Computed values

* CsCl-type ruthenium aluminide: HSEsol calculated electronic band gap 0.00 eV; vs expt.: band gap = 0 eV (metallic, no gap)